r²SCAN+rVV10 predicts that ZrAs (Fm$\bar{3}$m, #225) (remark: without LO-TO splitting) has a highest optical phonon frequency at Γ of 232 cm^-1.

r2SCAN predicts that Nb$_2$TaVN$_4$ (P$\bar{6}$m2, #187) (P$\bar{6}$m2-type order, 9% pairs of dissimilar atoms) has an E$_f$ of -1.33 eV/atom.

PBEsol+D3(BJ) gives AuLi$_2$KO$_2$ (I4mm, #107) (remark: doubtful) a harmonic mean of the directional hole effective masses of 1.839 m_0.

r2SCAN gives Mo$_2$N (R$\bar{3}$m, #166) a mean atomic volume of 12.0 Å³/atom. As measured, Mo2N (I41/amd) has a volume of 11.76 Å³/atom (diffraction).